Relaxed structures from a DFT study of Mn on Bi's site in SrBi2Ta2O9 (Cmc21)

They can include metastable forms and reference structures, such as a clean host or a free molecule. Learned potentials proposed many of the starting structures, and made any amorphous part.

A periodic cell (Bi15MnO72Sr8Ta16, charge +4), relaxed in r2SCAN with forces of up to 0.39 eV/Å left:
112
Lattice="0 0 -11.1166 0 11.1055 -5.5583 12.5713 -2.7764 0" pbc="T T T"
O 10.453 8.409 -15.524
O 1.744 8.345 -15.392
O 6.286 8.568 -15.202
O 8.642 4.605 -14.07
O 3.99 7.317 -14.075
Ta 10.477 4.174 -13.977
O 0.039 6.678 -14.037
Ta 2.102 6.949 -13.98
Sr 0.035 9.741 -13.994
Bi 7.633 6.75 -13.511
Bi 4.974 9.43 -13.426
O 10.48 2.67 -12.729
O 2.224 5.453 -12.69
O 10.353 8.234 -12.737
O 1.779 2.729 -12.599
O 10.887 5.493 -12.603
O 1.718 8.275 -12.601
O 6.063 2.589 -12.365
O 6.343 5.36 -12.424
O 6.302 8.169 -12.289
O 8.599 0.921 -11.315
O 0.069 4.411 -11.267
O 8.623 6.453 -11.329
O 12.534 7.173 -11.282
O 3.976 9.332 -11.321
Sr 0.029 1.345 -11.16
Ta 10.397 1.343 -11.213
Ta 1.946 4.173 -11.203
Sr 12.559 4.182 -11.195
Ta 10.556 6.953 -11.222
Ta 2.119 9.699 -11.206
O 4.044 3.64 -11.133
Bi 7.75 -1.616 -10.97
Mn 5.144 2.419 -11.019
O 4.512 0.989 -10.946
Bi 7.767 4.52 -10.756
Bi 5 7.074 -10.661
O 10.463 2.849 -9.981
O 2.095 0.024 -9.866
O 2.176 5.597 -9.926
O 10.423 8.414 -9.949
O 10.912 0.066 -9.843
O 6.147 2.705 -9.765
O 1.765 2.793 -9.815
O 10.859 5.607 -9.833
O 1.696 8.351 -9.842
O 6.327 5.611 -9.604
O 6.297 8.391 -9.517
O 8.603 -0.947 -8.664
O 8.629 4.539 -8.625
O 12.516 -1.622 -8.475
O 12.563 3.905 -8.519
O 3.97 7.325 -8.526
Ta 10.474 -1.37 -8.448
Ta 2.173 1.406 -8.402
Sr 12.565 1.366 -8.399
Ta 10.514 4.155 -8.444
Ta 2.111 6.964 -8.419
Sr 0.027 9.722 -8.399
O 3.958 1.787 -8.178
Bi 7.552 6.697 -7.978
Bi 5.022 9.556 -7.917
Bi 7.729 1.157 -7.767
Bi 4.956 3.922 -7.762
O 10.418 2.668 -7.199
O 10.472 8.239 -7.172
O 2.053 -0.084 -7.118
O 2.114 5.478 -7.149
O 1.698 8.277 -7.058
O 10.823 -0.056 -7.044
O 1.649 2.742 -7.036
O 10.833 5.476 -7.041
O 6.336 -0.173 -6.823
O 6.327 8.173 -6.768
O 6.405 2.695 -6.744
O 6.287 5.438 -6.74
O 8.613 1.026 -5.817
O 3.967 3.798 -5.774
O 3.944 9.247 -5.812
Sr 0.014 1.376 -5.664
O 12.551 1.653 -5.726
Ta 2.071 4.144 -5.657
O 8.602 6.642 -5.724
O 0.011 9.925 -5.723
Ta 10.525 1.388 -5.64
Ta 10.493 6.909 -5.644
Sr 0.023 6.962 -5.621
Ta 2.112 9.726 -5.64
Bi 7.526 -1.337 -5.198
Bi 7.609 4.347 -5.234
Bi 4.963 7.197 -5.219
Bi 5.075 1.512 -5.138
O 10.445 2.861 -4.39
O 2.078 0.029 -4.348
O 10.861 0.06 -4.272
O 1.694 2.809 -4.282
O 2.134 5.584 -4.349
O 10.885 5.59 -4.265
O 6.327 0.059 -4.002
O 6.299 2.969 -4.005
O 6.269 5.67 -3.998
O 3.972 1.738 -3.11
O 12.569 -1.612 -2.947
Ta 10.559 -1.394 -2.863
O 8.662 -0.956 -2.921
Ta 2.153 1.4 -2.878
Sr 0.012 4.164 -2.873
Bi 5.09 4.267 -2.75
Bi 7.662 0.948 -2.381
O 2.117 -0.068 -1.583
O 10.915 -0.044 -1.476
O 6.447 -0.318 -1.164

A periodic cell (Bi15MnO72Sr8Ta16, charge +2, atomic moments summing to 1.9 μB), relaxed in r2SCAN with forces of up to 0.21 eV/Å left:
112
Lattice="0 0 -11.1166 0 11.1055 -5.5583 12.5713 -2.7764 0" pbc="T T T"
Bi 7.736 9.344 -16.542
O 10.529 8.412 -15.51
O 1.701 8.355 -15.409
O 6.294 8.51 -15.183
O 3.965 7.368 -14.097
Ta 10.482 4.177 -13.974
O 8.633 4.557 -14.016
O 0.03 6.683 -14.043
Ta 2.094 6.959 -13.997
Sr 0.022 9.755 -14.008
Bi 5.006 3.972 -13.515
Bi 7.563 6.718 -13.46
Bi 4.963 9.461 -13.433
O 10.468 2.689 -12.729
O 2.219 5.467 -12.716
O 10.414 8.253 -12.738
O 1.711 2.738 -12.634
O 10.911 5.514 -12.618
O 1.709 8.295 -12.63
O 6.29 5.394 -12.298
O 6.277 8.18 -12.305
O 6.074 2.624 -12.119
O 3.97 9.297 -11.361
O 8.633 0.974 -11.301
O 0.035 4.45 -11.328
O 8.639 6.482 -11.308
O 0.028 9.985 -11.315
Sr -0.001 1.339 -11.211
Ta 10.455 1.356 -11.224
O 3.905 3.597 -11.156
Ta 1.985 4.163 -11.214
Ta 10.49 6.943 -11.238
Sr 0.008 6.968 -11.2
Ta 2.105 9.732 -11.241
O 4.734 0.724 -10.854
Bi 7.617 4.348 -10.753
Bi 5.029 7.088 -10.691
Mn 4.974 2.277 -10.589
O 10.481 2.845 -9.966
O 10.452 8.404 -9.953
O 2.038 0.03 -9.92
O 1.574 2.816 -9.863
O 2.131 5.611 -9.941
O 1.733 8.378 -9.854
O 10.927 0.052 -9.847
O 10.892 5.613 -9.844
O 6.28 2.793 -9.539
O 6.288 5.579 -9.538
O 6.319 8.38 -9.508
O 3.914 1.997 -8.828
O 8.617 -0.992 -8.645
O 8.624 4.507 -8.591
Ta 10.452 -1.355 -8.455
Ta 2.118 1.43 -8.498
O 12.568 3.931 -8.516
Ta 10.495 4.17 -8.466
O 3.969 7.31 -8.515
O 0.029 1.163 -8.437
Sr 0.002 4.175 -8.402
Ta 2.11 6.97 -8.437
Sr 0.014 9.725 -8.431
Bi 7.581 6.667 -7.997
Bi 5.033 9.494 -7.874
Bi 5.04 4.013 -7.826
Bi 7.666 1.224 -7.748
O 2.241 -0.041 -7.18
O 10.449 2.697 -7.191
O 2.118 5.487 -7.163
O 10.476 8.279 -7.166
O 10.835 -0.04 -7.065
O 1.772 2.742 -7.069
O 10.805 5.503 -7.058
O 1.679 8.281 -7.076
O 6.294 -0.12 -6.83
O 6.326 8.096 -6.759
O 6.363 2.69 -6.689
O 6.343 5.425 -6.718
O 8.623 1.055 -5.806
O 12.564 1.635 -5.756
O 3.923 9.185 -5.808
O 0 9.919 -5.762
Sr 0.024 1.4 -5.69
Ta 10.531 1.401 -5.654
O 3.991 3.822 -5.732
Ta 2.13 4.154 -5.666
O 8.608 6.758 -5.708
Ta 10.509 6.918 -5.66
Ta 2.117 9.704 -5.666
Sr 0.014 6.952 -5.649
Bi 7.531 -1.241 -5.1
Bi 5.027 1.543 -5.087
Bi 7.537 4.325 -5.094
Bi 4.99 7.088 -5.148
O 2.145 0.071 -4.391
O 10.471 2.862 -4.387
O 2.126 5.619 -4.379
O 10.884 0.058 -4.299
O 1.702 2.825 -4.301
O 10.861 5.59 -4.278
O 6.262 0.086 -3.957
O 6.276 2.915 -3.911
O 6.26 5.654 -3.925
O 8.661 -0.947 -2.996
O 0.018 1.151 -2.982
O 3.951 1.789 -3.038
Ta 10.512 -1.371 -2.896
Ta 2.103 1.399 -2.881
Sr 0.015 4.172 -2.885
Bi 7.503 1.12 -2.179
O 2.115 -0.083 -1.616
O 10.911 -0.041 -1.504
O 6.519 -0.444 -1.17

A periodic cell (Bi15MnO72Sr8Ta16, charge +2, atomic moments summing to 3.8 μB), relaxed in r2SCAN with forces of up to 0.14 eV/Å left:
112
Lattice="0 0 -11.1166 0 11.1055 -5.5583 12.5713 -2.7764 0" pbc="T T T"
O 10.531 8.359 -15.517
O 1.702 8.319 -15.425
O 6.237 8.6 -15.122
O 8.641 4.563 -14.101
O 3.953 7.368 -14.092
Ta 10.495 4.165 -14.011
O 0.02 6.655 -14.014
Ta 2.119 6.92 -13.994
Sr 0.018 9.713 -14.03
Bi 7.534 6.75 -13.489
Bi 4.906 9.533 -13.427
Bi 4.984 3.83 -13.349
O 10.374 8.244 -12.763
O 10.43 2.661 -12.748
O 2.262 5.417 -12.718
O 1.713 2.713 -12.645
O 10.883 5.493 -12.637
O 1.705 8.262 -12.633
O 6.296 5.388 -12.301
O 6.262 8.218 -12.333
O 6.106 2.462 -12.04
O 0.009 9.984 -11.356
O 8.658 0.863 -11.344
Sr 0.001 1.316 -11.252
Ta 10.516 1.345 -11.253
O 0.042 4.409 -11.331
O 8.63 6.5 -11.299
Ta 10.493 6.93 -11.254
O 3.955 9.311 -11.322
Ta 2.089 9.705 -11.253
Ta 2.083 4.09 -11.213
Sr 0.011 6.923 -11.229
O 3.942 3.436 -11.096
Bi 7.341 -0.952 -10.692
Bi 7.639 4.461 -10.7
Bi 5.036 7.121 -10.719
Mn 5.156 2.059 -10.422
O 1.993 0.002 -9.961
O 10.457 2.807 -9.979
O 2.171 5.565 -9.96
O 10.457 8.388 -9.967
O 10.934 0.007 -9.881
O 1.575 2.781 -9.861
O 10.901 5.583 -9.88
O 1.713 8.356 -9.873
O 6.103 0.524 -9.752
O 6.305 8.459 -9.552
O 6.233 3.06 -9.459
O 6.322 5.714 -9.515
O 3.951 1.773 -8.975
O 8.603 -0.96 -8.731
O 8.647 4.555 -8.575
O 0.018 6.658 -8.571
Ta 10.467 -1.388 -8.497
Ta 2.115 1.383 -8.525
Ta 10.498 4.162 -8.473
Ta 2.094 6.932 -8.469
O 3.961 7.288 -8.544
Sr 0.004 9.708 -8.451
O 0.019 1.137 -8.438
Sr 0.002 4.144 -8.419
Bi 4.977 9.483 -7.983
Bi 7.479 1.346 -7.886
Bi 7.584 6.828 -7.93
Bi 4.98 4.184 -7.816
O 2.242 -0.093 -7.224
O 10.478 2.688 -7.201
O 2.131 5.457 -7.185
O 10.414 8.242 -7.193
O 10.796 -0.074 -7.099
O 1.856 2.695 -7.1
O 10.889 5.475 -7.093
O 1.69 8.242 -7.089
O 6.266 -0.095 -6.839
O 6.297 8.229 -6.761
O 6.233 2.732 -6.735
O 6.287 5.516 -6.741
O 8.594 1.061 -5.81
O 0.01 4.341 -5.804
O 8.643 6.493 -5.756
O 12.558 7.124 -5.8
O 3.935 9.308 -5.816
Sr 0.009 1.403 -5.701
Ta 10.462 1.37 -5.692
O 3.985 3.869 -5.705
Ta 2.105 4.14 -5.669
Sr 0.009 6.895 -5.663
Ta 10.496 6.897 -5.691
Ta 2.09 9.661 -5.687
Bi 7.524 -1.187 -5.212
Bi 5.021 7.169 -5.185
Bi 4.986 1.62 -5.102
Bi 7.553 4.409 -5.094
O 2.112 0.057 -4.418
O 10.492 2.826 -4.405
O 2.074 5.593 -4.38
O 10.874 0.031 -4.33
O 1.71 2.791 -4.317
O 10.903 5.554 -4.306
O 6.291 0.15 -4.04
O 6.281 5.748 -3.972
O 6.271 2.901 -3.846
O 12.569 -1.641 -2.983
O 8.642 -0.905 -3.031
O 3.937 1.748 -3.002
Ta 10.476 -1.381 -2.913
Ta 2.079 1.364 -2.898
Sr 0.014 4.145 -2.907
Bi 7.53 1.169 -2.414
O 2.087 -0.111 -1.641
O 10.922 -0.066 -1.535
O 6.316 -0.23 -1.351

A periodic cell (Bi15MnO72Sr8Ta16, atomic moments summing to 3.8 μB), relaxed in r2SCAN with forces of up to 0.14 eV/Å left:
112
Lattice="0 0 -11.1166 0 11.1055 -5.5583 12.5713 -2.7764 0" pbc="T T T"
O 10.509 8.379 -15.506
O 1.685 8.329 -15.42
O 6.231 8.519 -15.11
O 8.64 4.538 -14.107
O 3.939 7.358 -14.102
Ta 10.488 4.169 -14.014
O 0.029 6.661 -14.025
Ta 2.104 6.924 -13.997
Sr 0.014 9.733 -14.014
Bi 7.496 6.754 -13.504
Bi 4.941 9.539 -13.505
Bi 4.974 3.855 -13.379
O 10.477 2.687 -12.741
O 2.248 5.421 -12.724
O 10.427 8.249 -12.748
O 1.688 2.709 -12.639
O 10.887 5.499 -12.634
O 1.7 8.26 -12.625
O 6.276 5.397 -12.301
O 6.254 8.224 -12.347
O 6.133 2.506 -12.103
O 8.643 0.998 -11.354
O 0.042 4.406 -11.325
O 8.634 6.541 -11.296
O 3.953 9.307 -11.328
O 0.025 9.982 -11.348
Sr 12.553 -1.438 -11.225
Ta 10.477 1.361 -11.246
O 3.919 3.447 -11.156
Ta 2.079 4.097 -11.217
Sr 0.005 6.92 -11.223
Ta 10.48 6.929 -11.249
Ta 2.097 9.704 -11.249
Bi 7.415 -1.085 -10.768
Bi 7.601 4.392 -10.661
Bi 5.029 7.15 -10.732
Mn 5.104 1.955 -10.508
O 1.988 0.002 -9.962
O 10.468 2.826 -9.963
O 2.16 5.576 -9.961
O 10.479 8.387 -9.958
O 10.901 0.025 -9.861
O 1.588 2.794 -9.85
O 10.924 5.59 -9.873
O 1.711 8.357 -9.863
O 6.172 0.398 -9.743
O 6.301 8.471 -9.559
O 6.304 5.725 -9.522
O 6.378 3.049 -9.361
O 3.947 1.724 -8.979
O 8.608 -0.977 -8.571
O 8.676 4.61 -8.579
O 0.017 6.659 -8.552
O 3.955 7.282 -8.556
Ta 10.427 -1.37 -8.468
Ta 2.116 1.381 -8.517
Ta 10.507 4.173 -8.463
Ta 2.104 6.931 -8.464
O 0.041 1.146 -8.447
Sr 0.002 4.141 -8.412
Sr 0.006 9.716 -8.448
Bi 7.422 1.323 -8.049
Bi 7.566 6.843 -7.951
Bi 4.989 9.537 -8.001
Bi 5.068 4.134 -7.92
O 2.235 -0.094 -7.215
O 10.464 2.698 -7.183
O 2.127 5.46 -7.181
O 10.416 8.246 -7.185
O 10.849 -0.058 -7.074
O 1.864 2.694 -7.089
O 10.898 5.483 -7.076
O 1.686 8.244 -7.083
O 6.233 -0.075 -6.852
O 6.319 5.483 -6.771
O 6.256 8.214 -6.783
O 6.245 2.7 -6.716
O 0.028 4.356 -5.787
O 8.642 6.508 -5.756
O 12.553 7.147 -5.797
O 3.927 9.297 -5.784
O 8.615 1.019 -5.724
Sr 0.016 1.398 -5.695
Ta 10.451 1.364 -5.684
O 3.987 3.851 -5.682
Ta 2.126 4.141 -5.667
Sr 0.007 6.892 -5.658
Ta 10.487 6.914 -5.682
Ta 2.088 9.667 -5.686
Bi 7.525 -1.135 -5.244
Bi 4.986 1.621 -5.151
Bi 5.003 7.158 -5.176
Bi 7.533 4.372 -5.12
O 2.116 0.059 -4.412
O 10.512 2.835 -4.399
O 2.094 5.604 -4.383
O 10.901 0.032 -4.308
O 1.703 2.795 -4.307
O 10.907 5.572 -4.294
O 6.259 0.142 -4.049
O 6.269 5.704 -3.985
O 6.261 2.894 -3.875
O 8.637 -0.948 -3.046
O 0.001 1.127 -2.963
O 3.931 1.756 -2.991
Ta 10.466 -1.374 -2.913
Ta 2.08 1.372 -2.894
Sr 0.005 4.15 -2.899
Bi 7.472 1.209 -2.378
O 2.103 -0.114 -1.639
O 10.894 -0.062 -1.519
O 6.277 -0.204 -1.346

A periodic cell (Bi15MnO72Sr8Ta16, charge -2, atomic moments summing to 4 μB), relaxed in r2SCAN with forces of up to 0.18 eV/Å left:
112
Lattice="0 0 -11.1166 0 11.1055 -5.5583 12.5713 -2.7764 0" pbc="T T T"
O 10.485 8.35 -15.477
O 1.667 8.332 -15.428
O 6.271 8.446 -15.116
O 8.625 4.544 -14.119
O 3.939 7.338 -14.14
Ta 10.479 4.174 -14.029
O 0.007 6.674 -14.037
Ta 2.097 6.939 -14.024
Sr 0.007 9.736 -14.026
Bi 5.023 9.589 -13.561
Bi 7.509 6.766 -13.527
Bi 4.984 3.904 -13.424
O 1.665 2.74 -12.65
O 10.445 2.735 -12.695
O 2.168 5.488 -12.692
O 10.443 8.284 -12.698
O 10.886 5.521 -12.645
O 1.698 8.29 -12.644
O 6.276 8.245 -12.362
O 6.253 2.64 -12.253
O 6.259 5.46 -12.313
O 8.615 1.003 -11.32
Ta 10.476 1.367 -11.251
O 12.565 1.633 -11.31
O 3.929 3.614 -11.285
O 8.627 6.554 -11.306
Ta 10.479 6.921 -11.255
O 3.954 9.322 -11.324
Ta 2.103 9.704 -11.262
O 0.018 9.972 -11.326
Sr 12.553 -1.418 -11.239
Ta 2.101 4.112 -11.242
Sr 0.007 6.918 -11.247
Bi 5.029 7.159 -10.764
Bi 7.492 -1.131 -10.743
Bi 7.575 4.368 -10.71
Mn 5.189 1.793 -10.553
O 2.036 0.002 -9.92
O 10.882 0.018 -9.868
O 1.626 2.788 -9.867
O 10.45 2.805 -9.916
O 2.126 5.563 -9.923
O 10.92 5.572 -9.877
O 1.694 8.345 -9.873
O 10.493 8.352 -9.918
O 6.218 0.159 -9.569
O 6.276 5.686 -9.553
O 6.294 8.452 -9.561
O 6.434 2.966 -9.407
O 3.959 1.766 -8.742
O 8.615 -1.01 -8.563
O 8.662 4.626 -8.573
O 3.95 7.305 -8.56
O 12.565 -1.631 -8.472
Ta 10.462 -1.382 -8.474
Ta 2.138 1.399 -8.509
Sr 12.569 1.37 -8.45
Ta 10.497 4.176 -8.473
O 0.002 6.666 -8.527
Ta 2.104 6.941 -8.478
Sr 0.004 9.722 -8.47
Bi 7.485 1.255 -8.032
Bi 5.074 4.024 -7.992
Bi 7.556 6.791 -7.967
Bi 5.021 9.559 -7.97
O 2.176 -0.043 -7.158
O 10.849 -0.029 -7.083
O 1.753 2.732 -7.099
O 10.44 2.74 -7.134
O 2.114 5.507 -7.139
O 10.907 5.514 -7.086
O 1.68 8.282 -7.094
O 10.445 8.283 -7.142
O 6.247 -0.072 -6.789
O 6.299 5.449 -6.793
O 6.275 8.22 -6.783
O 6.273 2.674 -6.742
O 0.005 4.38 -5.766
O 8.631 6.523 -5.784
O 12.563 7.17 -5.767
O 3.931 9.288 -5.764
O 8.61 1.005 -5.707
Sr 0.003 1.383 -5.711
Ta 10.457 1.364 -5.692
O 3.962 3.794 -5.736
Ta 2.108 4.136 -5.693
Sr 0.001 6.903 -5.683
Ta 10.483 6.913 -5.698
Ta 2.086 9.682 -5.694
Bi 7.546 -1.156 -5.193
Bi 5.002 1.59 -5.181
Bi 7.534 4.345 -5.161
Bi 5.005 7.132 -5.192
O 2.111 0.032 -4.365
O 10.498 2.808 -4.356
O 2.09 5.576 -4.358
O 10.895 0.016 -4.309
O 1.682 2.789 -4.313
O 10.896 5.569 -4.305
O 6.247 0.11 -3.999
O 6.277 2.873 -3.958
O 6.277 5.676 -4.006
O 8.622 -1.024 -3.04
O 3.932 1.784 -2.996
Ta 10.467 -1.38 -2.921
O 0.003 1.13 -2.946
Ta 2.08 1.388 -2.909
Sr 12.563 1.386 -2.91
Bi 7.483 1.251 -2.359
O 2.116 -0.06 -1.589
O 10.87 -0.037 -1.529
O 6.254 -0.128 -1.249

A periodic cell (Bi15MnO72Sr8Ta16, charge -1, atomic moments summing to 4.7 μB), relaxed in r2SCAN with forces of up to 0.19 eV/Å left:
112
Lattice="0 0 -11.1166 0 11.1055 -5.5583 12.5713 -2.7764 0" pbc="T T T"
O 10.482 8.372 -15.505
O 1.671 8.339 -15.423
O 6.276 8.44 -15.113
O 8.629 4.541 -14.12
O 3.938 7.331 -14.141
Ta 10.475 4.173 -14.016
O 0.006 6.675 -14.041
Ta 2.104 6.94 -14.013
Sr 0.011 9.739 -14.009
Bi 5.039 9.604 -13.572
Bi 7.497 6.776 -13.534
Bi 4.995 3.918 -13.432
O 10.439 2.7 -12.732
O 2.166 5.462 -12.72
O 10.44 8.25 -12.733
O 1.67 2.727 -12.641
O 10.878 5.503 -12.635
O 1.708 8.277 -12.636
O 6.28 8.255 -12.358
O 6.257 2.654 -12.25
O 6.256 5.47 -12.31
O 8.616 1.008 -11.312
O 12.561 1.631 -11.317
O 3.927 3.62 -11.283
O 8.629 6.562 -11.301
O 3.954 9.332 -11.316
O 0.017 9.968 -11.333
Sr 12.554 -1.417 -11.223
Ta 10.471 1.371 -11.238
Ta 2.107 4.114 -11.233
Sr 0.011 6.919 -11.23
Ta 10.475 6.923 -11.243
Ta 2.109 9.707 -11.25
Bi 5.034 7.158 -10.767
Bi 7.483 -1.136 -10.746
Bi 7.563 4.363 -10.717
Mn 5.195 1.779 -10.561
O 2.035 0.019 -9.941
O 10.876 0.027 -9.861
O 1.63 2.797 -9.861
O 10.45 2.829 -9.947
O 2.124 5.581 -9.947
O 10.915 5.582 -9.87
O 1.698 8.353 -9.867
O 10.493 8.376 -9.948
O 6.216 0.149 -9.558
O 6.271 5.682 -9.551
O 6.296 8.448 -9.558
O 6.431 2.96 -9.41
O 3.957 1.759 -8.743
O 8.62 -1.016 -8.56
O 8.664 4.62 -8.57
O 3.947 7.3 -8.556
O 12.564 -1.629 -8.477
Ta 10.459 -1.383 -8.461
Ta 2.142 1.4 -8.499
Ta 10.491 4.176 -8.46
O 0.001 6.668 -8.531
Ta 2.108 6.942 -8.466
Sr 0.006 9.723 -8.454
Sr 0.002 4.149 -8.433
Bi 7.479 1.262 -8.032
Bi 5.082 4.032 -8
Bi 7.543 6.8 -7.973
Bi 5.028 9.57 -7.971
O 2.176 -0.068 -7.184
O 10.435 2.707 -7.169
O 2.114 5.48 -7.167
O 10.444 8.25 -7.177
O 10.842 -0.047 -7.072
O 1.764 2.718 -7.09
O 10.9 5.496 -7.075
O 1.687 8.268 -7.085
O 6.245 -0.064 -6.782
O 6.295 5.458 -6.791
O 6.28 8.232 -6.78
O 6.275 2.682 -6.74
O 0.003 4.377 -5.771
O 8.634 6.529 -5.78
O 12.564 7.169 -5.774
O 3.93 9.293 -5.758
O 8.614 1.009 -5.705
Sr 0.008 1.382 -5.694
Ta 10.454 1.366 -5.68
O 3.962 3.8 -5.73
Ta 2.115 4.14 -5.681
Sr 0.006 6.901 -5.666
Ta 10.479 6.916 -5.685
Ta 2.091 9.684 -5.684
Bi 7.535 -1.16 -5.191
Bi 5.016 1.587 -5.181
Bi 7.524 4.342 -5.164
Bi 5.014 7.129 -5.196
O 2.108 0.052 -4.388
O 10.496 2.832 -4.387
O 2.088 5.597 -4.382
O 10.891 0.025 -4.302
O 1.687 2.797 -4.308
O 10.894 5.577 -4.3
O 6.244 0.105 -3.991
O 6.283 2.87 -3.953
O 6.272 5.671 -4.002
O 8.623 -1.032 -3.035
O 3.931 1.781 -2.995
Ta 10.463 -1.379 -2.908
O 0.003 1.131 -2.948
Ta 2.086 1.39 -2.896
Sr 12.567 1.386 -2.892
Bi 7.471 1.261 -2.359
O 2.122 -0.087 -1.618
O 10.859 -0.054 -1.519
O 6.242 -0.111 -1.237

A periodic cell (Bi15MnO72Sr8Ta16, charge +3, atomic moments summing to 1 μB), relaxed in r2SCAN with forces of up to 0.29 eV/Å left:
112
Lattice="0 0 -11.1166 0 11.1055 -5.5583 12.5713 -2.7764 0" pbc="T T T"
O 10.453 8.408 -15.524
O 1.734 8.346 -15.396
O 6.29 8.571 -15.198
O 0.037 6.676 -14.051
O 3.982 7.338 -14.074
Ta 10.478 4.172 -13.975
O 8.638 4.581 -14.038
Ta 2.101 6.947 -13.987
Sr 0.034 9.736 -13.992
Bi 7.615 6.731 -13.503
Bi 4.971 9.444 -13.43
O 10.5 2.669 -12.726
O 2.208 5.452 -12.703
O 10.354 8.23 -12.736
O 1.778 2.719 -12.604
O 10.896 5.491 -12.603
O 1.708 8.267 -12.602
O 6.068 2.621 -12.391
O 6.324 5.383 -12.391
O 6.297 8.18 -12.293
O 8.619 0.928 -11.317
O 0.084 4.393 -11.266
O 8.626 6.45 -11.324
O 12.533 7.171 -11.282
O 3.965 9.331 -11.331
Ta 10.428 1.34 -11.215
Sr 0.035 1.351 -11.165
O 4.034 3.706 -11.198
Ta 2.006 4.159 -11.201
Sr 12.563 4.162 -11.193
Ta 10.533 6.939 -11.22
Ta 2.105 9.697 -11.211
O 4.435 0.978 -11.062
Bi 7.745 -1.632 -10.974
Mn 5.113 2.386 -10.994
Bi 7.73 4.494 -10.771
Bi 5.011 7.07 -10.676
O 10.474 2.841 -9.975
O 10.421 8.41 -9.95
O 2.085 0.022 -9.871
O 2.174 5.601 -9.933
O 10.911 0.056 -9.841
O 6.154 2.722 -9.752
O 1.758 2.789 -9.811
O 10.864 5.602 -9.828
O 1.694 8.349 -9.841
O 6.318 5.604 -9.591
O 6.298 8.389 -9.515
O 8.606 -0.949 -8.67
O 8.623 4.518 -8.615
O 12.518 -1.629 -8.471
O 12.564 3.902 -8.514
O 3.966 7.318 -8.528
Ta 10.471 -1.376 -8.443
Ta 2.162 1.404 -8.404
Sr 12.568 1.368 -8.409
Ta 10.504 4.155 -8.448
Ta 2.107 6.961 -8.42
Sr 0.025 9.719 -8.403
O 3.948 1.794 -8.194
Bi 7.557 6.685 -7.981
Bi 5.028 9.536 -7.902
Bi 7.73 1.165 -7.761
Bi 4.963 3.911 -7.797
O 10.416 2.666 -7.199
O 2.113 5.47 -7.158
O 10.468 8.242 -7.171
O 2.053 -0.09 -7.126
O 1.693 8.272 -7.056
O 10.822 -0.058 -7.044
O 1.635 2.738 -7.036
O 10.829 5.474 -7.042
O 6.341 -0.162 -6.829
O 6.404 2.694 -6.755
O 6.332 8.155 -6.769
O 6.282 5.429 -6.742
O 8.615 1.03 -5.808
O 3.958 3.782 -5.791
O 3.94 9.238 -5.807
Sr 0.011 1.369 -5.66
O 12.548 1.659 -5.726
Ta 2.077 4.138 -5.662
O 8.605 6.652 -5.728
O 0.005 9.923 -5.724
Ta 10.527 1.389 -5.639
Ta 10.493 6.909 -5.648
Sr 0.021 6.961 -5.623
Ta 2.118 9.721 -5.644
Bi 7.527 -1.315 -5.174
Bi 5.053 1.514 -5.158
Bi 7.573 4.351 -5.207
Bi 4.994 7.168 -5.199
O 2.076 0.027 -4.355
O 10.439 2.86 -4.388
O 2.14 5.591 -4.36
O 10.865 0.059 -4.274
O 1.689 2.812 -4.283
O 10.873 5.588 -4.264
O 6.309 0.065 -3.991
O 6.285 2.95 -4.022
O 6.275 5.67 -3.977
O 3.961 1.741 -3.12
O 12.569 -1.619 -2.956
Ta 10.538 -1.391 -2.87
O 8.66 -0.95 -2.93
Ta 2.139 1.393 -2.88
Sr 0.02 4.16 -2.859
Bi 5.07 4.172 -2.658
Bi 7.622 1.004 -2.35
O 2.103 -0.081 -1.594
O 10.921 -0.054 -1.478
O 6.459 -0.331 -1.159
